DFT results

Crystal & Space group & Case & Functional & Remark & Result & experiment \\
\hline
ZrWMoC$_{2}$ (zirconium tungsten molybdenum carbide) & R3m & - & PET-OMat-S (machine-learned potential) & - & G$_{VRH}$ 112.2 GPa; Young's modulus (Voigt–Reuss–Hill average) 287.4 GPa; elastic modulus C$_{11}$ 384.8 GPa; elastic modulus C$_{12}$ 119.2 GPa; elastic modulus C$_{13}$ 146.2 GPa; elastic modulus C$_{33}$ 374.2 GPa & - \\
Mg$_{4}$CdZnO$_{6}$ (magnesium cadmium zinc oxide) & P2/m & - & SevenNet-0+D3(BJ) (machine-learned potential) & - & G$_{VRH}$ 72.33 GPa; Young's modulus (Voigt–Reuss–Hill average) 187.1 GPa; Poisson's ratio (Voigt–Reuss–Hill average) 0.294; longitudinal sound velocity v$_{l}$ (polycrystalline) 6.993 km s⁻¹; aggregate shear-wave velocity V$_{S}$ 3.780 km s⁻¹; θ$_{D}$ from the mean sound velocity 580.3 K & - \\
boron phosphide & P$\bar{6}$m2 & - & rev-vdW-DF2 & - & G$_{VRH}$ 47.13 GPa; Young's modulus (Voigt–Reuss–Hill average) 115.7 GPa; elastic modulus C$_{11}$ 405.8 GPa; elastic modulus C$_{12}$ 109.8 GPa; elastic modulus C$_{13}$ -1.19 GPa & BP (F-43m): shear modulus = 136 GPa, Young's modulus = 362 GPa (polycrystal, nanoindentation) \\
cubic perovskite lead hafnate & - & - & LAK & - & G$_{VRH}$ 95.23 GPa; Young's modulus (Voigt–Reuss–Hill average) 242.2 GPa; elastic modulus C$_{11}$ 336.4 GPa; elastic modulus C$_{12}$ 97.33 GPa; elastic modulus C$_{44}$ 81.75 GPa & - \\
CrTiCN & Cm & - & MACE-MPA-0 (machine-learned potential) & - & G$_{VRH}$ 130.7 GPa; Young's modulus (Voigt–Reuss–Hill average) 329.4 GPa; Poisson's ratio (Voigt–Reuss–Hill average) 0.261; longitudinal sound velocity v$_{l}$ (polycrystalline) 8.220 km s⁻¹; aggregate shear-wave velocity V$_{S}$ 4.677 km s⁻¹; θ$_{D}$ from the mean sound velocity 751.2 K & - \\
MgCdZnO$_{3}$ (magnesium cadmium zinc oxide) & P3m1 & - & DFT-PBEsol & - & G$_{VRH}$ 28.95 GPa; Young's modulus (Voigt–Reuss–Hill average) 80.35 GPa; elastic modulus C$_{11}$ 164.4 GPa; elastic modulus C$_{12}$ 89.71 GPa; elastic modulus C$_{13}$ 87.95 GPa & - \\
CdSc2O4 & Fd-3m & - & SevenNet-0 (machine-learned potential) & - & G$_{VRH}$ 51.24 GPa; Young's modulus (Voigt–Reuss–Hill average) 136.3 GPa; elastic modulus C$_{11}$ 182.9 GPa; elastic modulus C$_{12}$ 109.4 GPa; elastic modulus C$_{44}$ 64.01 GPa; Poisson's ratio (Voigt–Reuss–Hill average) 0.330 & - \\
Hg3S2Te & P3m1 & - & DFT (LDA) & doubtful & G$_{VRH}$ 11.08 GPa; Young's modulus (Voigt–Reuss–Hill average) 31.22 GPa; elastic modulus C$_{11}$ 75.21 GPa; elastic modulus C$_{12}$ 52.56 GPa; elastic modulus C$_{13}$ 41.78 GPa; elastic modulus C$_{33}$ 92.17 GPa & - \\
BaIn2SiGe & I4mm & - & SevenNet-0 (machine-learned potential) & - & G$_{VRH}$ 6.53 GPa; Young's modulus (Voigt–Reuss–Hill average) 18.55 GPa; elastic modulus C$_{11}$ 47.55 GPa; elastic modulus C$_{12}$ 30.17 GPa; elastic modulus C$_{13}$ 33.08 GPa; elastic modulus C$_{33}$ 65.44 GPa & - \\
CdMnS2 & P-3m1 & - & DFT-PBE & not the ground state & G$_{VRH}$ 21.00 GPa; Young's modulus (Voigt–Reuss–Hill average) 57.70 GPa; elastic modulus C$_{11}$ 109.8 GPa; elastic modulus C$_{12}$ 59.55 GPa; elastic modulus C$_{13}$ 51.50 GPa; elastic modulus C$_{33}$ 142.1 GPa & - \\
Mg$_{3}$Cd$_{5}$O$_{8}$ (magnesium cadmium oxide) & Pm & - & SevenNet-0 (machine-learned potential) & - & G$_{VRH}$ 24.61 GPa; Young's modulus (Voigt–Reuss–Hill average) 68.04 GPa; Poisson's ratio (Voigt–Reuss–Hill average) 0.382; longitudinal sound velocity v$_{l}$ (polycrystalline) 4.973 km s⁻¹; aggregate shear-wave velocity V$_{S}$ 2.171 km s⁻¹; θ$_{D}$ from the mean sound velocity 294.9 K & - \\
TaNbN$_{2}$ (tantalum niobium nitride) & Pmm2 & - & PET-MAD-S 1.6 (machine-learned potential) & - & G$_{VRH}$ 214.6 GPa; Young's modulus (Voigt–Reuss–Hill average) 510.7 GPa; Poisson's ratio (Voigt–Reuss–Hill average) 0.190; longitudinal sound velocity v$_{l}$ (polycrystalline) 6.965 km s⁻¹; aggregate shear-wave velocity V$_{S}$ 4.308 km s⁻¹; θ$_{D}$ from the mean sound velocity 639.1 K & - \\
In$_{2}$BP$_{2}$As & Imm2 & - & PET-OMAD-S (machine-learned potential) & - & G$_{VRH}$ 41.85 GPa; Young's modulus (Voigt–Reuss–Hill average) 106.4 GPa; Poisson's ratio (Voigt–Reuss–Hill average) 0.272; hardness (Vickers, empirical estimate) 6.319 GPa; longitudinal sound velocity v$_{l}$ (polycrystalline) 5.152 km s⁻¹; aggregate shear-wave velocity V$_{S}$ 2.884 km s⁻¹ & - \\
MnTa2Fe & P4/mmm & - & SevenNet-l3i5 (machine-learned potential) & - & G$_{VRH}$ 32.67 GPa; Young's modulus (Voigt–Reuss–Hill average) 93.43 GPa; elastic modulus C$_{11}$ 276.6 GPa; elastic modulus C$_{12}$ 188.0 GPa; elastic modulus C$_{13}$ 194.8 GPa; elastic modulus C$_{33}$ 287.4 GPa & - \\
SrEu$_{3}$O$_{4}$ (strontium europium oxide) & Pm$\bar{3}$m & - & DFT-PBE & - & G$_{VRH}$ 61.66 GPa; Young's modulus (Voigt–Reuss–Hill average) 151.3 GPa; elastic modulus C$_{11}$ 187.4 GPa; elastic modulus C$_{12}$ 44.96 GPa; elastic modulus C$_{44}$ 56.02 GPa; largest local magnetic moment (spin contribution) 6.597 Bohr magnetons & - \\
Ga$_{5}$Al$_{2}$P$_{2}$As$_{5}$ & R3m & - & MACE-MPA-0 (machine-learned potential) & - & G$_{VRH}$ 37.42 GPa; Young's modulus (Voigt–Reuss–Hill average) 96.42 GPa; elastic modulus C$_{11}$ 133.4 GPa; elastic modulus C$_{12}$ 51.94 GPa; elastic modulus C$_{13}$ 42.92 GPa; elastic modulus C$_{33}$ 141.8 GPa & - \\
Co-Ag-Al compound CoAgAl$_{2}$ & P4/mmm & - & PET-OMat-S (machine-learned potential) & - & G$_{VRH}$ 42.24 GPa; Young's modulus (Voigt–Reuss–Hill average) 111.8 GPa; elastic modulus C$_{11}$ 195.2 GPa; elastic modulus C$_{12}$ 84.37 GPa; elastic modulus C$_{13}$ 96.77 GPa; elastic modulus C$_{33}$ 95.07 GPa & - \\
CSi$_{7}$ & Amm2 & - & PET-OMat-S (machine-learned potential) & - & G$_{VRH}$ 64.02 GPa; Young's modulus (Voigt–Reuss–Hill average) 157.2 GPa; Poisson's ratio (Voigt–Reuss–Hill average) 0.227; hardness (Vickers, empirical estimate) 9.667 GPa; longitudinal sound velocity v$_{l}$ (polycrystalline) 8.584 km s⁻¹; aggregate shear-wave velocity V$_{S}$ 5.099 km s⁻¹ & - \\
zinc-blende SiGe & F-43m & - & Tersoff (force field) & - & G$_{VRH}$ 56.96 GPa; Young's modulus (Voigt–Reuss–Hill average) 140.1 GPa; relative total energy (P3m1 phase taken as zero) -1.25 meV/atom & - \\
GaAlAs$_{2}$ (gallium aluminum arsenide) & P3m1 & - & PET-OMAD-S (machine-learned potential) & - & G$_{VRH}$ 35.61 GPa; Young's modulus (Voigt–Reuss–Hill average) 90.91 GPa; elastic modulus C$_{11}$ 119.6 GPa; elastic modulus C$_{12}$ 50.61 GPa; elastic modulus C$_{13}$ 31.90 GPa; elastic modulus C$_{33}$ 142.4 GPa & - \\
zirconium germanate & P4/nbm & - & DFT-PBEsol & - & G$_{VRH}$ 77.87 GPa; Young's modulus (Voigt–Reuss–Hill average) 210.2 GPa; Poisson's ratio (Voigt–Reuss–Hill average) 0.350; longitudinal sound velocity v$_{l}$ (polycrystalline) 7.409 km s⁻¹; aggregate shear-wave velocity V$_{S}$ 3.560 km s⁻¹ & - \\
Fe-Co-Pt compound Fe$_{3}$CoPt$_{3}$ & Cm & - & EAM (force field) & - & G$_{VRH}$ 35.21 GPa; Young's modulus (Voigt–Reuss–Hill average) 98.24 GPa; Poisson's ratio (Voigt–Reuss–Hill average) 0.395; longitudinal sound velocity v$_{l}$ (polycrystalline) 3.621 km s⁻¹; aggregate shear-wave velocity V$_{S}$ 1.508 km s⁻¹; θ$_{D}$ from the mean sound velocity 219.2 K & - \\
Cr$_{4}$C$_{3}$N & Pm$\bar{3}$m & with the lattice vectors of Nb$_{4}$C$_{3}$N & PET-OMat-S (machine-learned potential) & - & G$_{VRH}$ 43.12 GPa; Young's modulus (Voigt–Reuss–Hill average) 115.5 GPa; elastic modulus C$_{11}$ 121.7 GPa; elastic modulus C$_{12}$ 118.8 GPa; elastic modulus C$_{44}$ 136.9 GPa & - \\
graphite (carbon) & P6$_{3}$/mmc & - & DFT (LDA) & - & G$_{VRH}$ 117.0 GPa; Young's modulus (Voigt–Reuss–Hill average) 282.0 GPa; elastic modulus C$_{11}$ 1088 GPa; elastic modulus C$_{12}$ 209.6 GPa; elastic modulus C$_{13}$ -2.68 GPa; elastic modulus C$_{33}$ 30.21 GPa & shear modulus = 9.7 GPa (graphite, polycrystal, 298 K, isotropic graphite, extrapolated to zero porosity), Young's modulus = 1000 GPa (graphite, single crystal, whisker, tensile modulus along whisker axis), C11 = 1060 GPa (graphite, single crystal, 293 K), C12 = 180 GPa (graphite, single crystal, 293 K), C13 = 15 GPa (graphite, velocity of sound), C33 = 36.5 GPa (graphite, 298 K, highly ordered pyrolytic graphite, in air) \\
InGa$_{2}$P$_{3}$ (indium gallium phosphide) & P3m1 & - & PET-OMat-S (machine-learned potential) & - & G$_{VRH}$ 39.87 GPa; Young's modulus (Voigt–Reuss–Hill average) 100.1 GPa; elastic modulus C$_{11}$ 124.9 GPa; elastic modulus C$_{12}$ 40.60 GPa; elastic modulus C$_{13}$ 34.75 GPa; elastic modulus C$_{33}$ 145.4 GPa & - \\
Fe-Co compound FeCo$_{3}$ & C2/m & - & PET-OMat-S (machine-learned potential) & - & G$_{VRH}$ 75.50 GPa; Young's modulus (Voigt–Reuss–Hill average) 198.1 GPa; Poisson's ratio (Voigt–Reuss–Hill average) 0.312; longitudinal sound velocity v$_{l}$ (polycrystalline) 5.630 km s⁻¹; aggregate shear-wave velocity V$_{S}$ 2.943 km s⁻¹; θ$_{D}$ from the mean sound velocity 439.7 K & - \\
antiperovskite Sc$_{3}$TlC & - & - & PET-OMat-S (machine-learned potential) & - & G$_{VRH}$ 80.61 GPa; Young's modulus (Voigt–Reuss–Hill average) 188.1 GPa; elastic modulus C$_{11}$ 202.3 GPa; elastic modulus C$_{12}$ 39.90 GPa; elastic modulus C$_{44}$ 80.21 GPa; Poisson's ratio (Voigt–Reuss–Hill average) 0.167 & - \\
Ga$_{4}$Al$_{4}$N$_{7}$As & Pm & - & PET-OMat-S (machine-learned potential) & - & G$_{VRH}$ 91.07 GPa; Young's modulus (Voigt–Reuss–Hill average) 227.2 GPa & - \\
TaMo$_{3}$N$_{4}$ (tantalum molybdenum nitride) & P$\bar{3}$m1 & - & MACE-MPA-0 (machine-learned potential) & - & G$_{VRH}$ 188.1 GPa; Young's modulus (Voigt–Reuss–Hill average) 491.0 GPa; elastic modulus C$_{11}$ 658.8 GPa; elastic modulus C$_{12}$ 293.7 GPa; elastic modulus C$_{13}$ 269.1 GPa; elastic modulus C$_{33}$ 815.2 GPa & - \\
MgNiFe4O8 & F-43m & - & rigid-ion Morse (force field) & - & G$_{VRH}$ 70.09 GPa; Young's modulus (Voigt–Reuss–Hill average) 186.8 GPa; elastic modulus C$_{11}$ 248.3 GPa; elastic modulus C$_{12}$ 155.4 GPa; elastic modulus C$_{44}$ 92.40 GPa; Poisson's ratio (Voigt–Reuss–Hill average) 0.333 & - \\
HfTi$_{2}$NbO$_{8}$ (hafnium titanium niobium oxide) & Imm2 & - & MACE-MPA-0 (machine-learned potential) & - & G$_{VRH}$ 73.91 GPa; Young's modulus (Voigt–Reuss–Hill average) 193.2 GPa; Poisson's ratio (Voigt–Reuss–Hill average) 0.307; longitudinal sound velocity v$_{l}$ (polycrystalline) 6.736 km s⁻¹; aggregate shear-wave velocity V$_{S}$ 3.556 km s⁻¹; θ$_{D}$ from the mean sound velocity 521.0 K & - \\
FePtB (iron platinum boride) & Cm & - & MACE-MPA-0 (machine-learned potential) & - & G$_{VRH}$ 36.09 GPa; Young's modulus (Voigt–Reuss–Hill average) 102.1 GPa & - \\